Simulation summary

PBEsol run on Sc₄P₃S (Cmmm, No. 65), +1.6% isotropic strain within the (100) plane finished: atomic volume = 18.3 A^3/atom
PBEsol run on RbTlSc₂Se₄ (P-6m2, No. 187) finished: elastic constant C13 = 28.71 GPa, elastic constant C33 = 89.83 GPa, elastic constant C44 = 28.06 GPa, Poisson's ratio (Voigt–Reuss–Hill average) = 0.256, longitudinal sound velocity vl (polycrystalline) = 3.824 km/s, aggregate shear-wave velocity VS = 2.189 km/s
revTPSS run on NaTiS2 (P-3m1), at 15 GPa finished: atomic volume = 15.3 A^3/atom [experiment: NaTiS2 (R-3m) at ambient pressure: volume 17.87 Å³/atom (diffraction)]
r2SCAN run on MnSe (P6₃/mmc, No. 194), ↑↓↑↓ spin order (remark: doubtful: it relaxed to a cell whose proportions differ from the given one's by over 8%) finished: largest on-site spin moment = 4.384 Bohr magnetons, energy difference ΔE with respect to the FM-initialised solution = -161.2 meV per Mn atom
PBEsol run on NiAlSn (F-43m, No. 216) finished: elastic constant C44 = 54.13 GPa, Poisson's ratio (Voigt–Reuss–Hill average) = 0.298, longitudinal sound velocity vl (polycrystalline) = 5.309 km/s, aggregate shear-wave velocity VS = 2.850 km/s, Debye temperature from elastic wave velocities = 369.0 K
PBEsol run on Mg₄AgAl₃ (P4/mmm, No. 123) finished: bulk modulus K = 60 GPa
PBEsol run on Ge3SnSSe3 (Cm) finished: atomic volume = 22.4 A^3/atom
WC run on TiP (I4₁md, No. 109) finished: D(E) averaged from about 0.2 eV below to about 0.2 eV above EF = 0.896 states/eV per atom, mean Fermi velocity ⟨vF⟩ = 1.907 10⁵ m/s, electron spin polarization in an energy window around EF = -4.64 %, largest on-site spin moment = 0.239 Bohr magnetons
PET-OMAD-S (machine-learned potential) run on MgPbSn2Te4 (Imma), Imma order with 62% unlike pairs finished: modulus of rigidity (Hill average) = 22.77 GPa, Hill Young's modulus EH = 58.01 GPa, highest Γ-point phonon frequency of the simulation cell = 167.7 cm⁻¹, energy relative to the P2/m ordering = 1.898 meV atom⁻¹, Poisson's ratio (Voigt–Reuss–Hill average) = 0.274, longitudinal sound velocity vl (polycrystalline) = 3.313 km/s
HSE06 run on NbRuGe (P-6m2, No. 187) finished: bulk modulus K = 236 GPa
r2SCAN run on H3GaNF3 (Aem2) finished: unit-cell parameter a = 5.453 Å, length of lattice vector b = 5.453 Å, c-axis lattice parameter = 9.626 Å, density = 3.336 g/cm³, average nearest-neighbor distance = 1.460 Å, shortest center-to-vertex distance in the F coordination polyhedron = 1.858 Å [experiment: a = 5.446, b = 5.446, c = 9.866 Å (diffraction, on the paper's own axes)]
BEEF-vdW run on Nb₂AlN (P6₃/mmc, No. 194) finished: D(E) averaged from about 0.2 eV below to about 0.2 eV above EF = 0.283 states/eV per atom
r2SCAN run on AgBiTe (C2/c, No. 15) finished: density = 8.087 g/cm³, average nearest-neighbor distance = 2.810 Å, unit-cell parameter a = 12.20 Å, length of lattice vector b = 4.737 Å, c-axis lattice parameter = 13.03 Å, conventional-cell β = 104.2 deg
vdW-DF-C09 run on C₄H₆Cl₁₀Ge₄ (P-1, No. 2) (remark: doubtful) finished: electron band mass = 2.44 m₀
HSE06 run on LuBiSi₂O₇ (C2, No. 5) finished: atomic volume = 13.2 A^3/atom
PBEsol run on Rb₂LiCrI₆ (P-3m1, No. 164), -1.5% isotropic strain within the (0001) plane finished: lattice strain Δd/d0 of the (0001) planes = 0.392 %
HSE06 run on CsTaAs₂O₈ (C2/m, No. 12), -1% isotropic strain within the (010) plane finished: atomic volume = 18.3 A^3/atom
HSE06 run on SnGe₂S₃ (P2₁/m, No. 11), at the lattice parameters of SnGe₂Se₃ finished: calculated Eg^dir = 1.001 eV
PBEsol run on WBO₄ (I-4, No. 82) finished: atomic volume = 16.4 A^3/atom
HSE06 run on SrNi₂GaAl (I-4m2, No. 119) finished: calculated Eg = 0.00 eV
SevenNet-l3i5 (machine-learned potential) run on Ti₅VFe₆ (Immm, No. 71) finished: enthalpy of formation = -0.44 eV atom⁻¹
PBEsol run on ScMnCl₅ (C2/c, No. 15), FM configuration finished: largest on-site spin moment = 4.082 Bohr magnetons
HSE06 run on Gd2S3-type Y₂O₃ finished: calculated Eg^dir = 4.289 eV [experiment: Y2O3 (cubic, Ia-3): band gap 5.6 eV]
PBEsol run on BaSrHf₂O₆ (R3m, No. 160) finished: density = 7.973 g/cm³, average nearest-neighbor distance = 2.219 Å, unit-cell parameter a = 5.843 Å, c-axis lattice parameter = 14.32 Å, average Hf-site bond length (6 nearest neighbors) = 2.067 Å